* Cu$_2$HgSnS$_2$Te$_2$ (C2): PET-OMat-S (machine-learned potential) atomic volume 26.2 A^3/atom
* C4H10O (P1), at 3 GPa: rVV10 atomic volume 6.4 A^3/atom [experiment: C4H10O (P1) at ambient pressure: volume 7.99 Å³/atom (110 K, diffraction)]
* In$_2$Al$_6$AsPSb$_6$ (Cm), -4.5% biaxial strain in the (001) plane, other dimensions held: GGA-PBEsol mean in-plane stress (negative in compression) -7.110 GPa
* V2MoSeTe5 (Cm): r2SCAN+rVV10 lattice parameter a 6.149 Å, cell parameter along the b axis 10.61 Å, length of lattice vector c 7.206 Å, density 6.721 g cm⁻³, mean NN distance 2.619 Å, β (conventional cell) 106.0 degrees
* MoRu$_6$Co (Cmm2): GGA-PBEsol atomic volume 13.2 A^3/atom
* MnPt3O8 (R-3m): r2SCAN+rVV10 max. atomic spin moment m$_s$ 2.986 μB, median optical transition energy 4.829 eV
* Mn$_2$Ga$_3$ (P4/m), spins ferromagnetic: GGA-PBEsol formation energy per atom -0.08 eV atom⁻¹
* Ni$_5$GaAs (P4/mmm): optB88-vdW (remark: doubtful: it includes the strain energy of another functional's geometry) formation energy per atom -0.27 eV atom⁻¹
* SnGe$_6$Se$_3$S$_2$Te$_2$ (Imm2), at 2 GPa: SOGGA11 atomic volume 21.5 A^3/atom
* CsGaO$_2$ (Fd$\bar{3}$m): r2SCAN+rVV10 atomic volume 18.4 A^3/atom
* Co5Al6 (Immm): PET-OMat-S (machine-learned potential) G$_H$ 97.57 GPa, Young's modulus (Voigt–Reuss–Hill average) 242.3 GPa, Voigt-Reuss-Hill Poisson ratio ν$_{VRH}$ 0.242, speed of sound (longitudinal, polycrystalline) 7.193 km/s, transverse elastic wave velocity in the polycrystal 4.198 km/s, elastic Debye temperature θ$_D$ 598.1 K
* cubic Ba$_2$BiTaO$_6$: AM05 relative energy vs. the Pmm2 polymorph -92.26 meV per atom